| formula | symmetry | theory | cell volume per atom [Å³/atom] | expt. |
|---|---|---|---|---|
| CsCuO | No. 63 | r2SCAN+U | 26.0 | volume = 25.60 Å³/atom (diffraction) |
| ScMg9N2 | No. 160 | PBEsol | 18.7 | - |
| Cu6Ge19O32 | No. 10 | r2SCAN | 10.2 | - |
| Sc2GeSe4 | No. 166 | r2SCAN+D4 | 23.8 | - |
| Cu3Ti2Ta2O12 | Pn-3 | r2SCAN+U | 10.8 | - |
| YMgGe | P-62m | r2SCAN | 22.1 | - |
| InGaP2 | No. 160 | HSE06 | 23.0 | - |
| Sb3O3(BO3) | P63/m | HSE06 | 20.8 | - |
| Sr2LaAlGe2O9 | Cmcm | r2SCAN | 15.5 | - |
| RuSe | No. 194 | r2SCAN | 16.5 | - |
| Li3BaYCd2Sb4 | No. 156 | r2SCAN | 26.9 | - |
| Cu12Al3Si4 | No. 220 | r2SCAN | 12.3 | - |
| Be2SiO4 | P-42m | r2SCAN | 8.3 | Be2SiO4 (R-3): volume = 8.82 Å³/atom (diffraction) |
| CoVO4 | No. 63 | r2SCAN+rVV10 | 10.4 | - |
| epsilon-NiIn | P6/mmm | r2SCAN | 17.0 | - |
| Na2ThBr6 | No. 58 | r2SCAN+rVV10 | 32.9 | - |
| SrMgZnN2 | No. 156 | r2SCAN | 13.8 | - |
| Tl3PbZrTe4I | No. 14 | r2SCAN+rVV10 | 34.7 | - |
| LiCu | No. 166 | r2SCAN | 13.9 | - |
| Sc3VN4 | No. 194 | r2SCAN | 10.5 | - |
| LiGaB2O5 | No. 46 | r2SCAN | 8.6 | - |
| Mg3Zr4N7 | No. 139 | r2SCAN+rVV10 | 11.4 | - |
| SnWO4 | No. 11 | r2SCAN+rVV10 | 17.7 | SnWO4 (Pnna): volume = 13.65 Å³/atom (diffraction) |
| DyNiCuSi2 | P4/nmm | r2SCAN | 15.1 | - |